Calculated properties

compound & space group & case & theory & result & observed \\
\hline
Lu2Ti2O7 (lutetium titanate) & Fd-3m & on the lattice of Lu2Hf2O7 & PBEsol & calculated smallest direct gap 2.603 eV & - \\
CsNiCl3 (cesium nickel chloride) & P63/mmc & -1.2% uniaxial strain along [0001] & PBEsol & largest spin moment on one atom 1.440 μB; energy relative to the unstrained cell 0.646 meV/atom; uniaxial stress, positive in tension -0.636 GPa & unstrained CsNiCl3 (P63/mmc): ordered moment 1.04 μB (for Ni, neutron scattering) \\
kesterite-type CZTS & - & -1% biaxial strain in the (001) plane & PBEsol & volume 19.4 Å³ per atom & unstrained Cu2ZnSnS4 (I-4): volume 20.02 Å³/atom (293 K, diffraction) \\
wurtzite magnesium telluride & - & started as Cmc21 & PBEsol & calculated band gap 2.39 eV & band gap 3.49 eV (β, wurtzite, direct) \\